At the r2SCAN0 level, YPtSb (space group F-43m) shows a lattice constant a of 6.549 Å. When YPtSb (F-43m) is measured, a = 6.532 Å (powder).
According to vdW-DF3-opt2, CsBi₃Se₅ (space group Pnma, orthorhombic) has a lattice constant a of 22.496 Å, a lattice constant b of 4.162 Å and a lattice constant c of 12.450 Å. As measured, it has a = 22.74, b = 4.171, c = 12.472 Å (293 K, diffraction, on the paper's own axes).
At the r2SCAN level, cobalt phosphorus trisulfide (CoPS₃) (space group C2/m, monoclinic) shows a lattice constant a of 5.899 Å, a lattice constant b of 10.254 Å, a lattice constant c of 6.868 Å and a cell angle β of 106.94 degrees. In experiments on it, a = 5.895, b = 10.19 Å (monoclinic layered, single crystal, 160 K, single-crystal neutron diffraction, on the paper's own axes).
According to r2SCAN+D3, delafossite copper aluminum oxide (space group R-3m, rhombohedral) has a lattice constant a of 2.831 Å and a lattice constant c of 16.908 Å. In experiments on it, a = 2.854, c = 16.926 Å (delafossite, single crystal, hexagonal setting, single-crystal X-ray diffraction).
According to optB86b-vdW, LuCo₃B₂ (space group P6/mmm, hexagonal) has a lattice constant a of 4.909 Å and a lattice constant c of 3.012 Å. In experiments on it, a = 4.959, c = 3.035 Å (diffraction).
According to rVV10, L12 ZrRh₃ has a lattice constant a of 3.991 Å. In experiments on it, a = 3.926 Å (Cu3Au type).
According to SCAN, B2 PdAl (space group Pm-3m, cubic) has a lattice constant a of 3.031 Å. As measured, it has a = 3.05 Å (CsCl type).
According to vdW-DF3-opt2, CeSn₃ (space group Pm-3m, cubic) has a lattice constant a of 4.692 Å. In the lab, it shows a = 4.71 Å (L1_2).
At the vdW-DF2 level, PtCu₃ (space group Pm-3m, cubic) shows a lattice constant a of 3.857 Å. As measured, PtCu3 (Pm-3m) has a = 3.717 Å (cubic).
According to LDA, palladium silicide (Pd₂Si) (space group P-62m, hexagonal) has a lattice constant a of 6.408 Å and a lattice constant c of 3.431 Å. When it is measured, a = 6.497 Å (Fe2P type (C22), Pd-rich limit).
At the r2SCAN+rVV10 level, lead sesquioxide (Pb₂O₃) (space group P2₁/c, monoclinic) shows a lattice constant a of 7.554 Å, a lattice constant b of 5.647 Å, a lattice constant c of 7.818 Å and a cell angle β of 113.09 degrees.
At the BEEF-vdW level, Cs2Cd3Te4 (space group Ibam) shows a lattice constant a of 6.952 Å, a lattice constant b of 13.527 Å and a lattice constant c of 15.979 Å. Experimentally, it has a = 6.667, b = 13.01, c = 15.39 Å (diffraction, on the paper's own axes).
According to rev-vdW-DF2, AgPd(IO₃)₃ (space group P-1, triclinic) has a lattice constant a of 7.237 Å, a lattice constant b of 8.039 Å, a lattice constant c of 8.523 Å, a cell angle α of 63.40 degrees, a cell angle β of 76.53 degrees and a cell angle γ of 82.71 degrees.
At the revPBE+D3 level, CaFeSi2O6 (space group C2/c) shows a lattice constant a of 9.969 Å, a lattice constant b of 8.896 Å, a lattice constant c of 5.194 Å and a cell angle β of 103.53 degrees. Experiment gives it a = 9.843, b = 9.007, c = 5.24 Å (1.4 K, powder neutron diffraction, on the paper's own axes).
According to LAK, alpha-magnesium bismuthide (space group P-3m1, trigonal) has a lattice constant a of 4.725 Å and a lattice constant c of 7.525 Å. In experiments on Mg3Bi2 (P-3m1), a = 4.675, c = 7.39 Å (hexagonal).
According to r2SCAN, Pt₅Se₄ (space group P2₁/c, monoclinic) has a lattice constant a of 6.616 Å, a lattice constant b of 4.650 Å, a lattice constant c of 11.206 Å and a cell angle β of 101.53 degrees. Experiment gives it a = 6.584, b = 4.602, c = 11.1 Å (single crystal, X-ray diffraction, on the paper's own axes).
At the MS2 level, Ni₃₁Si₁₂ (space group P321, trigonal) shows a lattice constant a of 6.589 Å and a lattice constant c of 12.108 Å. As measured, it has a = 6.671, c = 12.288 Å (diffraction).
According to MS2, B2 ZrCo (space group Pm-3m) has a lattice constant a of 3.197 Å. As measured, ZrCo (Pm-3m) has a = 3.181 Å (CsCl type).
According to RPBE, sodium triborate (NaB₃O₅) (space group P2₁/c, monoclinic) has a lattice constant a of 9.504 Å, a lattice constant b of 11.179 Å, a lattice constant c of 12.378 Å and a cell angle β of 91.81 degrees.
At the revPBE level, TlSe-type thallium monosulfide shows a lattice constant a of 8.211 Å and a lattice constant c of 7.064 Å. Experiment gives TlS (I4/mcm) a = 7.79, c = 6.8 Å (TlSe type (B37), tetragonal, X-ray diffraction).
At the B3LYP level, K₂FeGe₃Se₈ (space group P2₁, monoclinic) (remark: it relaxed far from the starting structure) shows a lattice constant a of 7.701 Å, a lattice constant b of 13.502 Å, a lattice constant c of 18.314 Å and a cell angle β of 98.16 degrees.
According to optB88-vdW, LuNiSi3 (space group Cmmm) has a lattice constant a of 3.915 Å, a lattice constant b of 20.858 Å and a lattice constant c of 3.910 Å.
According to B3LYP, cubic Laves phase YRh₂ has a lattice constant a of 7.575 Å. In the lab, it shows a = 7.498 Å (MgCu2 type (C15)).
According to vdW-DF-cx, Cs₂In₂(Te₄O₁₀)(TeO₃)₂ (space group P-1, triclinic) has a lattice constant a of 5.813 Å, a lattice constant b of 7.759 Å, a lattice constant c of 11.193 Å, a cell angle α of 79.13 degrees, a cell angle β of 89.47 degrees and a cell angle γ of 69.46 degrees.